First-principles data

TiNi3 [I4/mmm], (100) surface, 3.5 Å film by TM => electronic density of states near the Fermi level (within about 0.2 eV) 1.205 states/eV per atom
Rb₂Se₅ [C2/m], (010)-oriented surface, 8.5 Å thin film by HSE12 => calculated energy gap 2.08 eV
Zn3STeSe [Cc] by AM05 => hole eff. mass (directional harmonic avg.) 0.262 m₀
Ca2Ag [I4/mmm] by rMS-RPBEl => electronic density of states near the Fermi level (within about 0.4 eV) 0.803 states/eV per atom
Pt₃In₂Sb [Cmcm] by HISS => electronic density of states near the Fermi level (within about 0.4 eV) 0.295 states/eV per atom
AgInS₂O₈ [C2/m] by r2SCAN meta-GGA => formation enthalpy -1.46 eV/atom
K₄NiPdTe₄ [C2/m] by HSE06 hybrid DFT => calculated energy gap 0.92 eV
ordered Cd₀.₅Hg₀.₅S₀.₂₅Te₀.₇₅ [R3m], (112̄0)-oriented surface, 11.2 Å thin film by r²SCAN+SOC (remark: doubtful: it includes the strain energy of another functional's geometry) => specific surface energy 0.17 J/m^2
VMn₂Ga [Fm3̄m], (110)-oriented surface, 4.1 Å thin film by PBEsol+DMFT => maximum dynamically screened moment of a d shell in the paramagnetic state 3.400 μ_B, largest instantaneous d-shell magnetic moment 3.580 μ_B
MgMnSe₂O₈ [I4̄m2], neutral Mg_Se (site 2 of 2), periodic cell with 36 atoms by DD-r²SCANH (remark: doubtful) => calculated largest Eg near the Fermi energy 3.038 eV
KHgTlTe [F4̄3m], Bi_Te, site fraction 1/8 by DFT (PBEsol) => net magnetic moment of the simulation cell (spin only) 0.999 μ_B, maximum site-projected spin moment 0.238 μ_B
Y₅Se₅S₂ [C2/m] by DFT (PBEsol) => electronic density of states near the Fermi level (within about 0.4 eV) 0.201 states/eV per atom
Fe₂AlGe [Fm3̄m], Sb_Ge, site fraction 1/8 by PET-OMat-S (machine-learned potential) => ΔE_sub 0.88 eV
Hf₄ZnGaN₂ [P6̄m2], Co_Zn, site fraction 1/4 by HSE06 hybrid DFT => electronic density of states near the Fermi level (within about 0.4 eV) 0.280 states/eV per atom
Ta3Ru2Al [P4/mmm], neutral Ta vacancy (next to 4 Al, 4 Ru and 4 Ta), 24-atom cell, from the pure elements by PET-OMat-S (machine-learned potential) => formation energy E_f 2.01 eV
PdFeCu₃Ni₂ [P1] by BEEF-vdW (remark: doubtful: it includes the strain energy of another functional's geometry) => formation enthalpy 0.03 eV/atom
SrFe₂O₆ [P3̄1m] by r2SCAN meta-GGA (remark: not the ground state) => formation enthalpy -1.75 eV/atom
CoNi₃Al₄ [Pmmm] by r2SCAN meta-GGA => electronic density of states near the Fermi level (within about 0.4 eV) 0.483 states/eV per atom
BaBi₂F₁₂ [P1̄], neutral Vac_F (site 3 of 6), periodic cell with 30 atoms by r²SCAN+D3(BJ) => net magnetic moment of the simulation cell (spin only) 1 μ_B, maximum site-projected spin moment 0.244 μ_B
LaCo₂AsN [Cmcm], (100)-oriented surface, 3.7 Å thin film by DFT (PBEsol) => calculated energy gap 0.00 eV; vs lab value: bulk LaCo2AsN (Cmcm): band gap 0 eV (metallic, no gap)
NbRu₃Ge₂ [P4/mmm], (110)-oriented surface, 4.2 Å thin film by r2SCAN meta-GGA => electronic density of states near the Fermi level (within about 0.2 eV) 0.943 states/eV per atom
Zr₅Mo [P4/mmm], (101)-oriented surface, 12.7 Å thin film by HSE06 hybrid DFT (remark: doubtful: the cells may differ in a second way, such as a distortion that only some of them made, so their differences needn't come from the stated change) => WF 3.34 eV
Ni₂AuGa [P4/mmm], Zn_Ga, site fraction 1/8 by HSE06 hybrid DFT (remark: doubtful: the average over energy may be far from the value at the Fermi level itself, and can even change the other way) => electronic density of states near the Fermi level (within about 0.4 eV) 0.356 states/eV per atom
MgCd5Y3Ag3 [Imm2] by DFT (PBEsol) => mean atomic volume 20.9 Å³ per atom
WFe₂Ni [I4̄m2] by DFT (PBEsol) => mean atomic volume 11.6 Å³ per atom
Sr₄NiO₆ [R3̄c] by r²SCANh => calculated energy gap between occupied and unoccupied states 2.530 eV
Nb₃Mo₂CrN₆ [C2/m] by MVS (remark: not the ground state; doubtful) => electronic density of states near the Fermi level (within about 0.4 eV) 0.453 states/eV per atom
BaSrPdAl [R3m] by EV93 => electronic density of states near the Fermi level (within about 0.4 eV) 0.910 states/eV per atom
ScHfRhZn [P4mm], Li_Zn, site fraction 1/8 by PET-OMat-S (machine-learned potential) => ΔE_sub 0.89 eV
Mg5Sb [Cmmm], (100) surface, 6.6 Å film by DFT-LDA => WF 3.49 eV
SrPbH₆ [R3̄] by r²SCAN-L => mean atomic volume 11.7 Å³ per atom
BaTiO3 [Pm], Ge substituting for O (next to 1 Ti), 1 in 18 by DFT (PBEsol) => calculated largest Eg near the Fermi energy 1.407 eV, calculated energy gap between occupied and unoccupied states 0.287 eV; vs lab value: undoped BaTiO3 (tetragonal, P4mm): band gap 3.3 eV